C8H6BrNS2 (P21): theory against experiment

### Volume
| source | value | notes |
|---|---|---|
| r2SCAN+rVV10 | 12.1 Å³/atom | calculated |
| experiment | 12.39 Å³/atom | 100 K, diffraction |